Compound, Symmetry, System, Theory, Remark, Result, experimental value
Ag2AuSn, "P3m1, no. 156", -, PBEsol, -, density of states N(E) averaged over approximately EF ± 0.2 eV 0.303 states/eV per atom; average Fermi velocity 11.08 10⁵ m/s, -
Co2Ru2GeSi3, "Pm, no. 6", -, SevenNet-l3i5 (machine-learned potential), -, bulk modulus B0 185 GPa, -
TaNbO5, "Pm, no. 6", -, PBEsol, -, unit-cell edge length a 3.838 Å; b-axis lattice constant 3.853 Å; c-axis length 6.773 Å; density ρ 6.103 g/cm^3; average nearest-neighbor distance 1.922 Å; lattice angle β of the conventional cell 106.0 degrees, -
TiZr2Ta5Si4, "Cmm2, no. 35", -, r2SCAN, -, density of states N(E) averaged over approximately EF ± 0.4 eV 0.555 states/eV per atom, -
MoMn3O8, "P2/m, no. 10", biaxially strained by +2% in the (001) plane, LDA, -, largest atomic spin magnetic moment 2.909 μ_B, -
Ba2SnTe4, "I4/mmm, no. 139", -, PBEsol, -, enthalpy of formation -0.9 eV/atom, -
Li4AsH, "I4_1/a, no. 88", -, PBEsol, -, elastic-constant Debye temperature TD 323.0 K, -
Al2PAs, "P3m1, no. 156", with the lattice vectors of Ga2PAs, GFN1-xTB (tight binding), -, G_Hill 29.97 GPa; E_Hill 73.76 GPa; second-order elastic constant C11 89.55 GPa; second-order elastic constant C12 30.05 GPa; second-order elastic constant C13 17.02 GPa; second-order elastic constant C33 103.5 GPa, -
cubic perovskite CsCdF3, Pm-3m, -1.6% biaxial strain in the (001) plane, PBE, -, mean atomic volume 19 Å^3/atom, -
InGa2Al2P5, "Imm2, no. 44", biaxially strained by -2.4% in the (010) plane, GFN1-xTB (tight binding), -, ΔE vs. the undeformed cell 11.51 meV atom⁻¹; avg. in-plane stress (+ = tension) -3.453 GPa, -
Ruddlesden-Popper Ba2PbO4, "I4/mmm, no. 139", -, HSE06@PBE, -, calculated bandgap 2.3 eV, "band gap = 1.45 eV (powder, diffuse reflectance)"
SnGeSiO6, Cc, -, r2SCAN, -, mean atomic volume 13 Å^3/atom, -
In3P2As, "P3m1, no. 156", -, PBE, -, enthalpy of formation -0.2 eV/atom, -
SnPtS4, "C2/m, no. 12", biaxially strained by -1% in the (100) plane, PBE+D3(BJ), -, unit-cell edge length a 12.58 Å; b-axis lattice constant 3.579 Å; c-axis length 6.194 Å; density ρ 6.022 g/cm^3; average nearest-neighbor distance 2.421 Å; shortest center-to-vertex distance in the S coordination polyhedron 2.390 Å, -
MoRu2Ni, "P-6m2, no. 187", -, PET-OMat-S (machine-learned potential), without LO-TO splitting, maximum zone-center phonon frequency (no LO-TO splitting) 232 cm⁻¹, -
EuLa2Ni3Zn, "Cmcm, no. 63", -, PBE+U, -, unit-cell edge length a 4.312 Å; b-axis lattice constant 10.39 Å; c-axis length 13.35 Å, -
AgPO3, "R3m, no. 160", -, rev-vdW-DF2, -, calculated lowest direct bandgap 1.500 eV, -
Al2AsSb, "R3m, no. 160", -, PET-OMAD-S (machine-learned potential), -, minimum optical phonon frequency ω_min at the Γ point (imaginary modes negative) 57.48 cm⁻¹, -
Sn2S2SeTe, "P3m1, no. 156", biaxially strained by +2% in the (0001) plane, LDA, -, density of states N(E) averaged over approximately EF ± 0.2 eV 0.258 states/eV per atom; ΔE vs. the undeformed cell 6.229 meV atom⁻¹; avg. in-plane stress (+ = tension) 1.960 GPa, -
Ga4HfO8, "C2/m, no. 12", -, MACE-MPA-0 (machine-learned potential), without LO-TO splitting, maximum zone-center phonon frequency (no LO-TO splitting) 749 cm⁻¹, -
WMoS2Te2, "P-6m2, no. 187", biaxially strained by +4.5% in the (0001) plane, PBE+D3(BJ), -, mean atomic volume 22 Å^3/atom, -
NbMo2CrN4, P-3m1, -, MACE-MPA-0 (machine-learned potential), -, G_Hill 171.7 GPa; E_Hill 448.4 GPa; second-order elastic constant C11 607.0 GPa; second-order elastic constant C12 262.2 GPa; second-order elastic constant C13 252.8 GPa; second-order elastic constant C33 725.4 GPa, -
Na3Mn2FeO6, P-1, -, PBE+U, -, mean atomic volume 11 Å^3/atom, -
InGaO3, Cm, +1.5% uniaxial strain along [010], PET-OMAD-S (machine-learned potential), -, ΔE vs. the undeformed cell 1.707 meV atom⁻¹; uniaxial tensile stress (negative in compression) 3.050 GPa, -
Rh2NiCu2Al5, "C2/m, no. 12", -, SevenNet-0 (machine-learned potential), without LO-TO splitting, maximum zone-center phonon frequency (no LO-TO splitting) 335 cm⁻¹, -
InSc3O6, "Pm, no. 6", under 2 GPa pressure, r2SCAN, -, maximum first-shell O–neighbour separation r_max 2.296 Å; volumetric change -1.172 %, -
Cs3RbPt2Cl12, "P-4m2, no. 115", "+4.5% shear, axes [001] and [100]", PBE, -, ε(0) 7, -
Cd2SSe, R-3m, -, PBE, -, second-order elastic constant C44 31.78 GPa; νH 0.302; polycrystalline longitudinal sound velocity 4.103 km s⁻¹; transverse acoustic velocity vT in polycrystalline form 2.187 km s⁻¹; elastic-constant Debye temperature TD 259.0 K, -
TiAs, "P6_3/mmc, no. 194", -, PBE, -, density of states N(E) averaged over approximately EF ± 0.2 eV 0.471 states/eV per atom, -
Ba2TiSnO6, "Fm-3m, no. 225", -, PBE0, -, calculated lowest direct bandgap 5.359 eV, -
Ni3Sn3Sb, "Cm, no. 8", biaxially strained by +1.5% in the (100) plane, PBEsol, -, calculated bandgap 0.0 eV, -
Ta2Ti2Si3Ge, "Pm, no. 6", -, PBEsol, -, mean bond length between the Ta site and its 12 nearest neighbours 2.816 Å, -